Computed values

When rhombohedral Li2Th(CN2)3 [R-3c] is calculated with r²SCAN, the mean atomic volume is 13 Å³/atom.

When hexagonal SrPtAs [P63/mmc] is calculated with r2SCAN+rVV10, the mean atomic volume is 23 Å³/atom.

When tetragonal SrPt2B2 [I4/mmm] is calculated with r²SCAN, the mean atomic volume is 16 Å³/atom.

When rhombohedral BaPoF6 [R-3] is calculated with r²SCAN, the mean atomic volume is 15 Å³/atom.

When LiCuS4 [P2/m] is calculated with r²SCAN, the mean atomic volume is 17 Å³/atom.

When monoclinic Li2FeInO4 [Pm] is calculated with r²SCAN, the mean atomic volume is 12 Å³/atom.

When Li2Sb [Pmmn] is calculated with PBEsol, the mean atomic volume is 19 Å³/atom. Measurements on Li2Sb (P-62c) find a volume of 19.83 Å³/atom (diffraction).

When hexagonal NaZrMnH6 [P63mc] is calculated with r²SCAN, the mean atomic volume is 8 Å³/atom.